| formula | space group | case | theory | V/N [Å³ per atom] | measured |
|---|---|---|---|---|---|
| KGaGeO4 | I-4, tetragonal | - | MACE-MPA-0 (machine-learned potential) | 17.0 | - |
| NbAg3 | Fm-3m | - | r²SCAN | 17.3 | - |
| HfZr5N6 | P-62m, hexagonal | - | PBEsol | 12.9 | - |
| cubic Pb2ScNbO6 | Fm-3m, cubic | - | MS2 | 13.5 | - |
| MgLi2SiS2Se2 | C2, monoclinic | - | PBEsol | 21.3 | - |
| ZnTa2O6 | P4_2/mnm, tetragonal | - | HSE06 | 11.5 | ZnTa2O6 (Pbcn): volume 11.32 Å³/atom (diffraction) |
| LaGa2 | P6/mmm, hexagonal | - | HSE06 | 24.0 | volume 23.72 Å³/atom (293 K, diffraction) |
| Cu2CdGeSe2Te2 | C2, monoclinic | under biaxial strain of -1.6% in the (010) plane | MACE-MPA-0 (machine-learned potential) | 26.5 | - |
| In2SnGeGa2Se6 | Amm2, orthorhombic | under biaxial strain of +0.75% in the (001) plane | CHGNet 0.3.0 (machine-learned potential) | 25.5 | - |
| Nb2CrAg | P4/mmm | - | PBEsol | 16.0 | - |
| Ta6NbWC4N4 | Fmm2, orthorhombic | - | r²SCAN | 11.0 | - |
| Ta4NbMo | Amm2 | - | PBEsol | 17.2 | - |
| Hf6VSb2 | P-62m, hexagonal | at a pressure of 3 GPa | r²SCAN | 20.5 | - |
| In4GaSb5 | R-3m, rhombohedral | at a pressure of 3 GPa | r²SCAN | 26.0 | - |
| LuPd3Au | P1, triclinic | - | PET-OMAD-S (machine-learned potential) | 16.6 | - |
| Hf4Ru5Zn | P4/mmm | - | PBEsol | 15.9 | - |
| In2GaAlO6 | Cm, monoclinic | - | SevenNet-0 (machine-learned potential) | 12.3 | - |
| CsLiTeBr4Cl2 | C2, monoclinic | - | r²SCAN | 37.0 | - |
| NbGeO4 | Cmmm, orthorhombic | under biaxial strain of -2% in the (001) plane | r²SCAN | 10.3 | - |
| Sc2Pt6B | Fm-3m, cubic | - | PBEsol | 15.0 | - |
| Pb3SnSe2Te2 | P4/mmm, tetragonal | -0.75% [110] uniaxial strain | PET-OMat-S (machine-learned potential) | 32.0 | - |
| Ti4BC | Imma, orthorhombic | - | SevenNet-l3i5 (machine-learned potential) | 14.2 | - |
| SrAg2S2 | I41/amd | +0.75% uniaxial strain along [100] | PBEsol | 23.0 | - |
| C22H14N2 | P2_1/c, monoclinic | at a pressure of 3 GPa | r2SCAN+rVV10 | 8.0 | C22H14N2 (P21/c) at ambient pressure: volume 9.59 Å³/atom (293 K, diffraction) |